First-principles data

| formula | space group | system | theory | remark | result | measured |
|---|---|---|---|---|---|---|
| Mg$_3$CdO$_4$ | Pmmm | +1.5% axial strain in the [100] direction | r2SCAN+D3(BJ) | without LO-TO splitting | highest Γ-point phonon frequency 595 cm^-1 | - |
| CdNi$_2$Ga | P4/mmm | - | LDA | doubtful: it includes the strain energy of another functional's geometry | formation energy per atom -0.2 eV atom⁻¹ | - |
| B2 NiMn | Pm-3m | +4.5% uniaxial strain along [111], other dimensions held | PBEsol+DMFT | - | maximum PM-phase persistent d-shell moment 3.714 μB; largest instantaneous d-shell magnetic moment 3.832 μB | - |
| Sc$_3$Rh$_2$ | P$\bar{3}$m1 | - | GGA-PBEsol | - | compression modulus 111 GPa | - |
| InGa$_2$Al$_3$As$_6$ | P3m1 | - | PBEsol+SOC | - | computed E$_g$ (direct) 0.425 eV | - |
| Y$_2$In$_2$AlN$_5$ | R$\bar{3}$m | - | HISS | - | computed E$_g$ (direct) 3.326 eV | - |
| YGaN$_2$ | P$\bar{4}$m2 | - | PBEsol on HSE06 bands+SOC | doubtful | orientation-averaged electron mobility at 300 K 640.0 cm² V⁻¹ s⁻¹; electron mobility in the ab plane at 300 K 635.1 cm² V⁻¹ s⁻¹; electron mobility along the stress direction at 300 K 635.1 cm² V⁻¹ s⁻¹; average μ$_e$ perpendicular to the stress direction at T = 300 K 642.5 cm² V⁻¹ s⁻¹ | - |
| HfTiVN3 | P3m1 | +0.8% biaxial strain in the (0001) plane | GGA-PBEsol | - | lowest zone-center optical phonon frequency (negative if imaginary) 139.3 cm^-1 | - |
| GaScO$_3$ | R3c | - | r2SCAN+D3(BJ) | - | V/N 11 Å^3/atom | - |
| Hf$_2$H$_4$Se$_3$S | Cm | - | HSE06+D3(BJ) | doubtful: the differences between the cells may be largely numerical noise or rounding | highest phonon frequency at q = 0 for the cell used in the calculation 4287 cm^-1 | - |
| scheelite-type CaMoO$_4$ | - | +2% axial strain in the [001] direction | r²SCAN | - | static relative permittivity 11 | unstrained CaMoO4 (I41/a): static permittivity 10.8 (ceramic, microwave frequency) |
| Au$_3$VS$_2$Te$_2$ | Cmm2 | - | PET-MAD-S 1.6 (machine-learned potential) | - | V/N 27 Å^3/atom | - |
| AgAlS$_2$ | Pna2$_1$ | under 2 GPa pressure | GGA-PBEsol | - | V/N 20 Å^3/atom | AgAlS2 (P3m1) at ambient pressure: volume 18.14 Å³/atom (diffraction) |
| AgInSn | Ima2 | - | GGA-PBEsol | without LO-TO splitting | highest Γ-point phonon frequency 163 cm^-1 | - |
| Sn$_5$Si$_7$ | Cm | under 3 GPa pressure | GGA-PBEsol | - | V/N 26 Å^3/atom | - |
| LaMo2Ga2C | P4/mmm | - | HSE | without LO-TO splitting | highest Γ-point phonon frequency 606 cm^-1 | - |
| NaTlS2 | P-6m2 | - | GGA-PBEsol | - | formation energy per atom -0.5 eV atom⁻¹ | - |
| KAcPH | P4/nmm | - | r²SCAN | - | hole effective mass (harmonic mean over directions) 0.792 m0 | - |
| In$_4$AlP$_4$Sb | Imm2 | - | r²SCAN | doubtful | hole effective mass (harmonic mean over directions) 0.186 m0 | - |
| CdPbS$_2$ | P4/mmm | - | LAK | - | density of states within about 0.2 eV of the Fermi energy 0.077 states/eV per atom | - |
| orthorhombic CdP$_2$ | - | (001) plane strained biaxially by -2.4% | GGA-PBEsol | - | total energy per atom referenced to zero strain 8.658 meV atom⁻¹; mean in-plane stress σ$_∥$ (positive = tensile) -2.568 GPa | - |
| Si$_3$GeCl$_8$ | Pm | - | DSH | - | computed E$_g$ 4.3 eV | - |
| Li$_3$Ag$_2$AuAt$_6$ | P31m | - | GGA-PBEsol | - | V/N 36 Å^3/atom | - |
| La$_4$Hg$_3$Ga | R$\bar{3}$m | - | optB88-vdW | - | density of states within about 0.2 eV of the Fermi energy 1.410 states/eV per atom | - |